| formula | space group | system | method | remark | volume [Å³ per atom] | experiment |
|---|---|---|---|---|---|---|
| Ga₂BP₃ | #156 | uniaxial strain ε = -1.2% along [0001] | DFT-PBEsol | - | 17 | - |
| 1T-PdSe₂ | - | under 5 GPa | DFT (LDA) | - | 18 | PdSe2 (Pbca) at ambient pressure: volume = 21.20 Å³/atom (diffraction) |
| In3Al2P3As2 | Imm2 | - | BLYP | - | 26 | - |
| NbVTa₂ | #225 | - | OFR2 | - | 17 | - |
| Ca₅NbO₆ | #12 | uniaxial strain ε = -1.2% along [100] | DFT-PBEsol | - | 13 | - |
| La₅YAu₄Zn₂ | #107 | - | r2SCAN+SOC | - | 26 | - |
| TaNb₃Pt | #65 | - | DFT-PBEsol | - | 17 | - |
| ZnMnSn | #129 | - | DFT-HSE06 | not the ground state | 20 | - |
| Ga₃BP₄ | #25 | - | DFT-PBEsol | - | 18 | - |
| ordered Sn₀.₅Ge₀.₅ | #186 | uniaxial strain ε = +0.5% along [0001] | SCAN | - | 29 | - |
| CsB₂NbO₆ | #166 | - | DFT-PBEsol | - | 14 | CsB2NbO6 (Pmn21): volume = 14.58 Å³/atom (diffraction) |
| La₃GeS₂ | #71 | - | BEEF-vdW | - | 28 | - |
| TiPtHg | #129 | - | MACE-MPA-0 (machine-learned potential) | - | 18 | - |
| Sc₂TiSnO₇ | #8 | - | rigid-ion Morse (force field) | doubtful: it relaxed to a cell whose proportions differ from the given one's by over 8% | 14 | - |
| PbSnSSe | #160 | ε_biax = +0.8% in the (0001) plane | PET-OMat-S (machine-learned potential) | - | 28 | - |
| InSbSe₄ | #12 | - | PET-OMAD-S (machine-learned potential) | - | 24 | - |
| YCuGa₅ | #123 | - | DFT-HSE06 | - | 18 | - |
| Pt₃S₄O₂ | #146 | - | r2SCAN+rVV10 | - | 16 | - |
| Ge₂SnSSe₂ | #107 | - | SevenNet-0 (machine-learned potential) | - | 25 | - |
| Ti₂Cr | #63 | ε_biax = -1.5% in the (001) plane | DFT-r2SCAN | - | 15 | - |
| rock salt PbSe | #225 | under 2 GPa | DFT-r2SCAN | - | 28 | PbSe (Fm-3m) at ambient pressure: volume = 28.67 Å³/atom (298 K, diffraction) |
| LaAlSi | #109 | - | MACE-MPA-0 (machine-learned potential) | - | 23 | - |
| γ′-Ni₃Al | - | - | DFT-HSE06 | - | 11 | - |
| ordered Ba₀.₅Sr₀.₅ | #65 | - | MACE-MPA-0 (machine-learned potential) | - | 58 | - |